At the LDA level, rutile VO2 (P42/mnm) (+1% uniaxial strain along [110]) shows a net magnetization of 0.3 Bohr magnetons per atom.

According to PBEsol+SOC, FeNiZn<sub>2</sub> (P4/mmm) has a net magnetization of 0.6 Bohr magnetons per atom.

At the LDA level, cubic BaFeO<sub>3</sub> (Pm-3m) (+1.2% biaxial strain in the (111) plane) shows a net magnetization of 0.7 Bohr magnetons per atom. In experiments on unstrained BaFeO3 (cubic perovskite, Pm-3m), the saturation moment per atom is 0.7 μB (powder, in a saturating field, magnetisation).

At the r2SCAN level, V<sub>4</sub>Fe<sub>5</sub>CoAl<sub>2</sub> (I4/mmm) (remark: doubtful) shows a net magnetization of 0.3 Bohr magnetons per atom.

At the OFR2 level, TiN (titanium nitride) (P-6m2) shows a net magnetization of 0.3 Bohr magnetons per atom.

At the PBEsol+U+SOC level, Gd3As2Bi (P-3m1) shows a net magnetization of 3.5 Bohr magnetons per atom.

At the r2SCAN+rVV10 level, K<sub>2</sub>InCoO<sub>4</sub> (Cm) shows a net magnetization of 0.0 Bohr magnetons per atom.

According to HSE06, EuAgSeF (P4/nmm) (+3% uniaxial strain along [110]) has a net magnetization of 1.8 Bohr magnetons per atom.

At the r2SCAN level, γ′-trinickel aluminide (Pm-3m) (-0.8% biaxial strain in the (001) plane) shows a net magnetization of 0.2 Bohr magnetons per atom. When unstrained Ni3Al (Pm-3m) is measured, the saturation moment per atom is 0.0563 μB (magnetization measurement).

According to r2SCAN+rVV10, Mo<sub>2</sub>Pt<sub>2</sub>Se<sub>7</sub>Te (P3m1) (on the lattice of Zr2Pt2Se7Te) (remark: doubtful: two programs disagree under rVV10) has a net magnetization of 0.3 Bohr magnetons per atom.

According to PBEsol, CoO (cobalt(II) oxide) (Cmc2<sub>1</sub>) has a net magnetization of 0.0 Bohr magnetons per atom.

According to PBEsol, B20-type manganese monogermanide (at 15 GPa) has a net magnetization of 0.5 Bohr magnetons per atom. When MnGe (B20, P213) at ambient pressure is measured, the saturation moment per atom is 0.95 μB (in a saturating field, 5 K, approximate; field-induced technical saturation above about 13 T, helimagnet, magnetization curves).

At the r2SCAN+rVV10 level, LiMn<sub>3</sub>S<sub>4</sub>F<sub>2</sub> (P-3m1) (-1% uniaxial strain along [11-20]) shows a net magnetization of 1.2 Bohr magnetons per atom.

At the TM level, Rh<sub>2</sub>Co<sub>3</sub>Ni (C2/m) (+2% uniaxial strain along [001]) shows a net magnetization of 1.3 Bohr magnetons per atom.

At the PBEsol level, Sr<sub>2</sub>Mn<sub>2</sub>OTe<sub>2</sub>F<sub>2</sub> (I4/mmm) (-0.5% uniaxial strain along [110]) shows a net magnetization of 0.0 Bohr magnetons per atom.

At the r2SCAN level, TiCoNiAl<sub>3</sub> (I4/mmm) shows a net magnetization of 0.2 Bohr magnetons per atom.